Calculations on ordered GaP0.6Sb0.4 (R3m) with PBEsol yield a heat of formation of -0.21 eV atom⁻¹.

Calculations on PC2N (P222_1) with rSCAN yield a D(E) averaged from about 0.2 eV below to about 0.2 eV above E_F of 0.047 states/eV per atom.

Calculations on MoReS4 (R3m) (at 1.5 GPa) with PBE+D3(BJ) yield a volume per atom of 16.6 Å³/atom.

With PBEsol, we obtain for ScInGa2O6 (R3) (+1% axial strain in the [1-100] direction) a volume per atom of 10.9 Å³/atom.

Calculations on Au5Ag6In3 (P3m1) with r2SCAN yield a theoretical VBM–CBM gap of 0.00 eV.

With CHGNet 0.3.0 (machine-learned potential), we obtain for Fe2AsO5 (Imma) a lowest zone-centre optic mode frequency (negative when imaginary) of -72.74 cm-1.

With PBEsol, we obtain for Li3PS2Se2 (Fmm2) (-4.5% uniaxial strain along [001], other dimensions held) a theoretical VBM–CBM gap of 1.62 eV.

Calculations on HfVO4 (P2_1/c) (+1.6% axial strain along [010] at fixed cross-section) with MACE-MPA-0 (machine-learned potential) yield an E_strained − E_unstrained of 2.471 meV atom⁻¹ and a σ (uniaxial, tension positive) of 4.251 GPa.

Calculations on Sr2HfSnO6 (Fm-3m) with PBEsol yield a heat of formation of -2.91 eV atom⁻¹.

Calculations on Cu2PbGeS4 (I-4) ((001) in-plane biaxial strain of -2.4%) with PET-MAD-S 1.6 (machine-learned potential) yield a volume per atom of 21.4 Å³/atom.

With r2SCAN, we obtain for Mg3Zn3S5Se (P3m1) (-0.75% uniaxial strain along [11-20]) a volume per atom of 21.5 Å³/atom.

With rev-vdW-DF2, we obtain for SnZnSSe (P-6m2) a lattice parameter along the a axis of 3.879 Å, a c-axis lattice parameter of 17.92 Å, a theoretical density of 4.196 g/cm^3, a nearest-neighbor distance averaged over all atoms of 2.491 Å, a shortest center-to-vertex distance in the S coordination polyhedron of 2.242 Å and a longest S–neighbour distance in the first coordination sphere of 2.242 Å.

With PBEsol, we obtain for WAl3 (I4/mmm) a lowest zone-centre optic mode frequency (negative when imaginary) of 187.4 cm-1.

Calculations on MgGd2Ge2 (P4/mbm) ((100) in-plane biaxial strain of +0.5%) with PBEsol yield a volume per atom of 22.4 Å³/atom. In experiments on unstrained MgGd2Ge2 (P4/mbm), the volume is 22.77 Å³/atom (diffraction).

With PBEsol, we obtain for TiBi2AlO6 (R-3) ((0001) in-plane biaxial strain of +2.4%) a lattice parameter along the a axis of 5.674 Å, a c-axis lattice parameter of 12.67 Å, a theoretical density of 8.306 g/cm^3, a nearest-neighbor distance averaged over all atoms of 2.052 Å, a shortest center-to-vertex distance in the Ti coordination polyhedron of 2.043 Å and a longest Ti–neighbour distance in the first coordination sphere of 2.043 Å.

With MS2, we obtain for Cs2Zn3GeAs4 (C222) a D(E) averaged from about 0.2 eV below to about 0.2 eV above E_F of 0.104 states/eV per atom.

With PBEsol, we obtain for SnSi2O6 (C222) a theoretical VBM–CBM gap of 3.39 eV.

Calculations on MgB2I8 (P-3m1) with optB88-vdW yield an electron effective mass of 0.41 m_e.

With PBEsol, we obtain for TaMo (R-3m) (+3% biaxial strain in the (0001) plane) a volume per atom of 16.9 Å³/atom.

With GFN1-xTB (tight binding), we obtain for NbMoS3Se (P3m1) a volume per atom of 17.3 Å³/atom.

With PBEsol, we obtain for ordered IrSi0.25Ge0.75 (R3) an elastic stiffness c44 of 70.94 GPa, a VRH Poisson's ratio of 0.375, a longitudinal sound velocity v_l (polycrystalline) of 4.672 km s⁻¹, a transverse wave speed c_T in a polycrystalline solid of 2.091 km s⁻¹ and a θ_D^el of 290.8 K.

With MACE-MPA-0 (machine-learned potential), we obtain for HfZrTi2Si2Ge2 (Pm) (-3% (100) biaxial strain, out-of-plane dimension fixed) an E_strained − E_unstrained of 36.72 meV atom⁻¹ and an avg. in-plane stress (+ = tension) of -12.75 GPa.

With PBEsol, we obtain for Pb3ZrTi2O9 (Pmm2) (-1% biaxial strain in the (001) plane) an E_strained − E_unstrained of 1.278 meV atom⁻¹ and an avg. in-plane stress (+ = tension) of -1.418 GPa.

With PBE+U, we obtain for Fe2Co2Al2O9 (Pbam) a net spin moment of 0.00 μ_B/atom.